Calculated properties

- MgNi3O6 (Cmmm, orthorhombic): DFT-HSE06 calculated smallest direct gap 1.10 eV
- Au3SbSe4 (P-1, triclinic): r2SCAN+rVV10 calculated smallest direct gap 0.59 eV
- SrMgFe4O8 (P-31m): DFT-HSE06 calculated smallest direct gap 4.79 eV, volumetric mass density 4.45 g/cm3
- Cd8Li3S12V (P-4, tetragonal): DFT-HSE06 calculated smallest direct gap 1.39 eV
- AgNiPS4 (P21/c, monoclinic): r2SCAN+rVV10 calculated smallest direct gap 1.37 eV
- Si2Te3 (P6122, hexagonal): DFT-HSE06 calculated smallest direct gap 2.27 eV, calculated band gap including spin-orbit coupling 2.12 eV [observed: Si2Te3 (hexagonal, P-31c): band gap 1.89 eV]
- Cl3MoO (P-421m, tetragonal): r2SCAN+U+rVV10 calculated smallest direct gap 1.52 eV
- chalcopyrite As2MgSi: DFT-HSE06 calculated smallest direct gap 1.82 eV, volumetric mass density 3.59 g/cm3, energy above the lowest-energy combination of other phases -13 meV/atom [observed: band gap 1.83 eV]
- Th7Hf3O20 (P1): DFT-HSE06 calculated smallest direct gap 6.43 eV
- PdH2S4O14 (P21/c): DFT-HSE06 calculated smallest direct gap 4.28 eV
- AlO5ScTi (Cm, monoclinic): DFT-r2SCAN calculated smallest direct gap 3.48 eV
- BLiO2 (I-42d, tetragonal): DFT-HSE06 calculated smallest direct gap 9.29 eV [observed: BLiO2 (P21/c): optical gap 7.56 eV (vacuum-UV transmission cutoff)]
- AgF2MoO4P (P-1, triclinic): r2SCAN+rVV10 calculated smallest direct gap 0.74 eV
- Ga2S6SiZn (C2, monoclinic): r2SCAN+rVV10 calculated smallest direct gap 2.93 eV
- K2ZnSb2Te5 (Pnma): HSEsol calculated smallest direct gap 1.26 eV, volumetric mass density 5.03 g/cm3, energy above the lowest-energy combination of other phases -6 meV/atom
- MgMo2O7 (Pa-3, cubic): DFT-HSE06 calculated smallest direct gap 5.13 eV